{"compound": "ordered AlAs0.875Sb0.125", "space_group": "Pm", "system": "+1.2% axial strain in the [010] direction", "method": "HSEsol", "computed bandgap energy [eV]": 1.89}
{"compound": "TaNb2Sb3", "space_group": "Cm", "method": "PET-OMat-S+D3(BJ) (machine-learned potential)", "frequency of the lowest Γ-point optical mode (negative values denote imaginary frequencies) [cm-1]": 69.99}
{"compound": "carborundum", "space_group": "P3m1", "method": "GFN1-xTB (tight binding)", "frequency of the lowest Γ-point optical mode (negative values denote imaginary frequencies) [cm-1]": 184.3}
{"compound": "Cs2HgTe2", "space_group": "Pbam", "method": "GGA-PBEsol", "mean atomic volume [Å³ per atom]": 46.9}
{"compound": "Cs2RbI3", "space_group": "I4/mmm", "system": "+3% axial strain in the [001] direction", "method": "GGA-PBE", "computed direct gap Eg,dir [eV]": 3.706}
{"compound": "strontium zirconium trioxide", "space_group": "Pnma", "method": "GGA-PBEsol", "mean atomic volume [Å³ per atom]": 13.7, "lab value": "volume = 13.79 Å³/atom (diffraction)"}
{"compound": "ordered Ge0.5Si0.5C", "space_group": "P3m1", "system": "(0001) in-plane biaxial strain of +1%", "method": "GW (G0W0@PBEsol)", "computed direct gap Eg,dir [eV]": 3.941}
{"compound": "NiAs-type cobalt monoarsenide", "method": "SCAN", "remark": "doubtful: it includes the strain energy of another functional's geometry", "heat of formation [eV per atom]": -0.21, "lab value": "CoAs (Pnma): formation enthalpy = -40.6 kJ/mol (298.15 K)"}
{"compound": "GeSi5N8", "space_group": "I-4", "system": "+2% biaxial strain in the (110) plane", "method": "GFN1-xTB (tight binding)", "electron band mass [m_e]": 0.84}
{"compound": "germanium(IV) selenide", "space_group": "P-3m1", "method": "rVV10", "bulk modulus [GPa]": 36}
{"compound": "HfWO5", "space_group": "Cm", "system": "(100) in-plane biaxial strain of +0.5%", "method": "PET-OMAD-S (machine-learned potential)", "mean atomic volume [Å³ per atom]": 14.2}
{"compound": "AgNaCl2", "space_group": "R-3m", "method": "PET-MAD-S 1.6 (machine-learned potential)", "remark": "without LO-TO splitting", "top zone-centre optical mode [cm-1]": 185}